Ag2SbGaSe4 (Ama2) was studied in PBEsol (remark: doubtful: it relaxed to a cell whose proportions differ from the given one's by over 8%), where its E − E(I-4 ordering) equals 18.59 meV/atom.
RuO₄ (#15) (pressure: 3 GPa) was studied in SCAN, where its electron effective mass equals 2.36 mₑ.
KFeAlH₆ (#149) was studied in MS2 (remark: doubtful: it includes the strain energy of another functional's geometry), where its formation energy per atom equals -0.3 eV/atom.
ordered Cd₀.₄Hg₀.₄Zn₀.₂Se (#119) was studied in PET-OMAD-S (machine-learned potential), where its elastic modulus C44 equals 23.77 GPa, its ν (Hill average) equals 0.361, its longitudinal sound velocity v_l (polycrystalline) equals 3.352 km/s, its v_t (polycrystal) equals 1.565 km/s and its Debye characteristic temperature from elastic data equals 174.5 K.
Within HISS, CuAuAgSn₂ (#156) is found to have a calculated band-gap energy of 0.0 eV.
Fe₂Pt (#164) was studied in MACE-MPA-0 (machine-learned potential), where its volume equals 14 Å³ per atom.
SrNiTeO₆ (#149) was studied in MS1, where its electron effective mass equals 2.16 mₑ.
CoNiAl2 (Pmma) (+2% biaxial strain in the (010) plane, other dimensions held) was studied in vdW-DF-cx, where its electronic DOS in a window of about ±0.2 eV centered on the Fermi energy equals 0.546 states/eV per atom.
Within r²SCAN+D3(BJ), LiIrS₂ (#164) is found to have a calculated band-gap energy of 1.4 eV.
MnFePt₂Ni₂ (#3) was studied in TM, where its calculated band-gap energy equals 0.0 eV.
Within vdW-DF-cx, SnSe2 (R-3m) is found to have a volume of 27 Å³ per atom. In the lab, SnSe2 (P-3m1) shows a volume of 25.74 Å³/atom (diffraction).
Within rVV10+U, Ag₂CuPS₄ (#121) is found to have a volume of 21 Å³ per atom.
FeGaO₄ (#109) (+1.6% (001) biaxial strain) was studied in OFR2 (remark: doubtful: the gap is so narrow that the bands may be crossed or inverted), where its calculated band-gap energy equals 0.1 eV.
CI2Se4 (Pna21) (at 6 GPa) was studied in rVV10, where its electron effective mass equals 0.34 mₑ.
Within PBEsol, NiAg₆ (#166) (lattice fixed to that of PdAg₆) is found to have a mean nearest-neighbour distance of 2.709 Å and an average distance from the Ni site to its 8 nearest neighbors of 2.746 Å.
OsF₂I₂ (#65) was studied in r²SCAN+rVV10, where its mass density equals 6.841 g cm⁻³, its mean nearest-neighbour distance equals 2.218 Å, its a-axis length equals 7.554 Å, its length of lattice vector b equals 7.832 Å, its c equals 3.955 Å and its average distance from the Os site to its 2 nearest neighbors equals 1.909 Å.